First-principles data

Calculations on LiSb2Se4 [Fd-3m] with r2SCAN+rVV10 yield a volume of 26.4 Å³ per atom.

Experimentally, LiV2O5 (Pnma) has a volume of 11.66 Å³/atom (diffraction). Calculations on gamma-LiV2O5 with r2SCAN+U yield a volume of 11.6 Å³ per atom.

With r2SCAN+rVV10, we obtain for ZnAlAsSe [Pmm2] a volume of 22.6 Å³ per atom.

Calculations on Ba2LaMoO6 [C2/m] with r2SCAN+U yield a volume of 16.0 Å³ per atom.

Calculations on CeTa3S6 [R32] with r2SCAN yield a volume of 21.1 Å³ per atom.

With r2SCAN, we obtain for Li3NiIr5Zn [Cm] a volume of 13.2 Å³ per atom.

With r2SCAN, we obtain for ZnMn4Fe3N8 [P-4m2] a volume of 10.8 Å³ per atom.

With HSE06, we obtain for HfTiSn2O6 [R3] a volume of 18.4 Å³ per atom.

Calculations on PtTiO4 [P2_1/m] with r2SCAN yield a volume of 11.5 Å³ per atom.

Calculations on LiMoOCl2F3 [C2/m] with rev-vdW-DF2 yield a volume of 17.4 Å³ per atom.

With r2SCANh, we obtain for BeMo3O7 [P63] a volume of 10.1 Å³ per atom.

Calculations on Ga26O3N21 [Pm] with r2SCAN yield a volume of 12.0 Å³ per atom.

Calculations on YBi6Sb4As3 [R3] with r2SCAN+rVV10 yield a volume of 30.3 Å³ per atom.

Calculations on Sr4Mg8In3Ga3Al2N16 [Cm] with r2SCAN yield a volume of 13.5 Å³ per atom.

With r2SCAN, we obtain for SrCdOS [P6_3mc] a volume of 21.6 Å³ per atom.

With r2SCAN, we obtain for GeSi5 [Pbam] a volume of 21.1 Å³ per atom.

With r2SCAN, we obtain for Ga2Sn2O7 [I4/m] a volume of 12.2 Å³ per atom.

With PBEsol, we obtain for IrB [P-6m2] a volume of 10.6 Å³ per atom.

Measurements on Al2SiO5 (P-1) find a volume of 9.17 Å³/atom (diffraction). With HSE06, we obtain for Al2SiO5 [C2/c] a volume of 8.4 Å³ per atom.

Calculations on Sc3Ti4N8 [R-3m] with r2SCAN yield a volume of 10.7 Å³ per atom.

With r2SCAN, we obtain for Ti2Be3Si [Pmna] a volume of 11.5 Å³ per atom.

With r2SCAN, we obtain for Mg2PbN [R-3m] a volume of 18.6 Å³ per atom.

Calculations on LiLa3Y3Al3Se14 [P3] with r2SCAN+rVV10 yield a volume of 24.4 Å³ per atom.

With r2SCAN+rVV10, we obtain for SnSbAs [P4/nmm] a volume of 25.4 Å³ per atom.

Calculations on Y3C6Te4 [P-3m1] with rev-vdW-DF2 yield a volume of 22.0 Å³ per atom.

With r2SCAN, we obtain for YCuGaSi [Cmcm] a volume of 17.4 Å³ per atom.

Calculations on PtBe4Zn [F-43m] with r2SCAN yield a volume of 9.7 Å³ per atom.

With r2SCAN, we obtain for Li3BaYMg2Sb4 [P2_1/m] a volume of 26.7 Å³ per atom.

With r2SCAN+U, we obtain for Mg2MnNb2O8 [C2/c] a volume of 11.4 Å³ per atom.

Calculations on La3Al5O12 garnet with r2SCAN yield a volume of 11.9 Å³ per atom.

Calculations on GaAl3O6 [Ia-3] with r2SCAN yield a volume of 9.1 Å³ per atom.

Calculations on In5Ta5O4(CN2)F20 [Cm] with HSE06 yield a volume of 21.2 Å³ per atom.